Calculated properties

SevenNet-0 (machine-learned potential) run on NiPtIr6 (P4/nmm) finished: V/N = 14.3 Å^3/atom
r2SCAN run on Nb2TaSiGe5 (C2), +1.2% (001) biaxial strain finished: V/N = 16.2 Å^3/atom
PET-OMat-S (machine-learned potential) run on MoAs2 (molybdenum diarsenide) (Cmc2_1) finished: V/N = 17.2 Å^3/atom [experiment: MoAs2 (C2): volume = 16.77 Å³/atom (diffraction)]
LDA run on Ti2Te (P63/mmc) finished: V/N = 19.0 Å^3/atom
r2SCAN run on Ti4CoAu (P4/mmm) finished: V/N = 15.7 Å^3/atom
PET-OMat-S (machine-learned potential) run on TaNb2MoCo8 (P3m1) finished: V/N = 12.5 Å^3/atom
PBEsol run on SrCa2MoN4 (Pmn2_1), under 4 GPa pressure finished: V/N = 14.4 Å^3/atom
MS1 run on Nb4Ta3Mo2 (P-3m1) finished: V/N = 17.1 Å^3/atom
MS2 run on SnC (tin carbide) (P-4m2) finished: V/N = 16.7 Å^3/atom
HSE06 run on Y4CNS2 (P2/m), +0.8% (001) biaxial strain finished: V/N = 18.3 Å^3/atom
MACE-MPA-0 (machine-learned potential) run on FeCo2B (Pnma), +1% (100) biaxial strain finished: V/N = 9.6 Å^3/atom
r2SCAN run on GdAgOSe (P4/nmm) finished: V/N = 18.6 Å^3/atom
GFN1-xTB (tight binding) run on CSi7 (P-4m2), +1.5% strain applied along the [110] axis finished: V/N = 18.9 Å^3/atom
HSE06+D3 run on CH4N2Se (Pmc2_1) finished: V/N = 12.0 Å^3/atom
r²SCAN+D3(BJ) run on C6H8B2Te4 (P-1) finished: V/N = 16.5 Å^3/atom
HSE06 run on SrMnSO6 (P312) finished: V/N = 11.6 Å^3/atom
rSCAN run on TiSe2 (titanium diselenide) (Pbcn) finished: V/N = 22.1 Å^3/atom [experiment: TiSe2 (P-3m1): volume = 21.80 Å³/atom (diffraction)]
PET-OMat-S (machine-learned potential) run on PtFe4Ni3 (C2) finished: V/N = 12.0 Å^3/atom
PET-OMat-S (machine-learned potential) run on V4CrFe3 (P4/mmm) finished: V/N = 12.0 Å^3/atom
PBEsol run on PbLaFeSnO6 (Pc) (remark: not the ground state) finished: V/N = 12.8 Å^3/atom
PBEsol run on MgRh4Al3 (Cmmm), +0.5% biaxial strain in the (001) plane finished: V/N = 13.5 Å^3/atom
PET-OMAD-S (machine-learned potential) run on Pd3InSn2 (P6/mmm), P6/mmm-type order, 60% pairs of dissimilar atoms finished: V/N = 20.0 Å^3/atom
r2SCAN run on Sc3Pd2Sn4 (P-6) finished: V/N = 21.2 Å^3/atom
PET-OMat-S (machine-learned potential) run on TaNb2Mo8 (C2/m), -1% (001) biaxial strain finished: V/N = 16.3 Å^3/atom
PET-OMat-S+D3(BJ) (machine-learned potential) run on Mo3S4Se2 (Cm), +3% (001) biaxial strain finished: V/N = 18.6 Å^3/atom
HSE12s run on MgV5O12 (C2), +1% strain applied along the [100] axis finished: V/N = 13.5 Å^3/atom
r2SCAN run on ordered Zr0.5Ti0.5S (Pmma) finished: V/N = 16.3 Å^3/atom
PET-OMat-S (machine-learned potential) run on TaTiSi4 (P2/c), +1.5% (100) biaxial strain finished: V/N = 14.8 Å^3/atom
PBEsol run on ordered Zr0.8Ti0.2S (C2/m) finished: V/N = 18.5 Å^3/atom
PBEsol run on Zr4Cr2IrRh (P4/mmm) finished: V/N = 16.8 Å^3/atom
r²SCAN+D3(BJ) run on C4H9AsO4S (Pc) finished: V/N = 11.0 Å^3/atom
PBEsol run on ordered Na0.5Li0.5In0.5Ga0.5S2 (I-4) finished: V/N = 23.3 Å^3/atom